Task: estimate the HSE06 result for a neutral vacancy on the lanthanum sublattice (V_La) (7-fold site) in La₃InSn₃ in P1̄ (28-atom cell, from the pure elements) (remark: doubtful: it includes the strain energy of another functional's geometry).
Answer: defect formation energy 3.11 eV

Q: What does r²SCAN give for a manganese-for-copper substitution (Mn_Cu) in MgCu₄Bi in F4̄3m (1 in 16) (remark: doubtful)?
A: The substitution energy E_sub is 0.14 eV.

Q: What does HSE06 give for a (10-10) film of SrLa2Cu6 (about 13 Å thick ({11-20} on the underlying hexagonal axes), with Li for the outermost Cu)?
A: The near-Fermi-level density of states (DOS, window half-width ≈ 0.2 eV) is 0.555 states/eV per atom, the electron spin polarization in an energy window around EF is 8.54 % and the largest local magnetic moment (spin contribution) is 0.191 μB.

Q: What does HSE06 give for Al₄P₃As in Pmm2?
A: The calculated widest band gap in the vicinity of the Fermi level is 2.045 eV and the calculated energy gap between occupied and unoccupied states is 2.045 eV.

Task: estimate the HSE06 result for AuAg4Al in Cmmm.
Answer: calculated energy band gap 0.00 eV

Q: What does r2SCAN+rVV10 give for GeSe in R-3m?
A: The lattice parameter a is 3.757 Å, the cell length c is 23.25 Å, the density ρ is 5.314 g cm⁻³, the ⟨dNN⟩ is 2.547 Å and the average layer spacing d_avg is 3.876 Å.
Measurements on GeSe (orthorhombic, Pnma) find a density of 5.6 g/cm³ (298 K).

Q: What does PBEsol give for a thin (010)-oriented layer of YbPd₂Si (about 10 Å thick, with Ag for the outermost Pd)?
A: The vacuum work function is 4.00 eV.

Q: What does PBEsol give for the (110) surface of Ti2CrCo in Fm-3m (4.2 Å film)?
A: The net magnetization is 0.60 μB per atom.

Q: What does LDA give for a (110) film of CoPt5 (about 8 Å thick ({100} on the underlying cubic axes), with Fe for the outermost Co)?
A: The vacuum work function is 5.56 eV.

Q: What does HSE12s give for VFe₄AlSi₂ in R3̄m?
A: The calculated energy band gap is 1.24 eV.

Task: estimate the OFR2 result for In₄P₃Sb in R3m (remark: doubtful: it includes the strain energy of another functional's geometry).
Answer: formation energy -0.24 eV per atom

Task: estimate the HSE06 result for the Al₅P₃As₂(100) surface in C2 (8.8 Å film).
Answer: calculated smallest direct gap 1.212 eV

Q: What does LDA give for the IrPtSi(110) surface in F4̄3m (11.9 Å film)?
A: The near-Fermi-level density of states (DOS, window half-width ≈ 0.2 eV) is 0.437 states/eV per atom.

Q: What does r²SCAN give for face-centered cubic nickel?
A: The near-Fermi-level density of states (DOS, window half-width ≈ 0.4 eV) is 1.196 states/eV per atom, the electron spin polarization in an energy window around EF is -76.30 % and the largest local magnetic moment (spin contribution) is 0.799 μB.
In the lab, it shows an ordered moment of 0.6 μB (for Ni, reduced to saturation at 0 K).

Q: What does r2SCAN+SOC give for WC-type zirconium monotelluride?
A: The near-Fermi-level density of states (DOS, window half-width ≈ 0.4 eV) is 0.234 states/eV per atom.

Task: estimate the PBEsol result for a neutral Ti vacancy in Ti6PdSn in Pm-3 (32-atom cell).
Answer: near-Fermi-level density of states (DOS, window half-width ≈ 0.4 eV) 1.280 states/eV per atom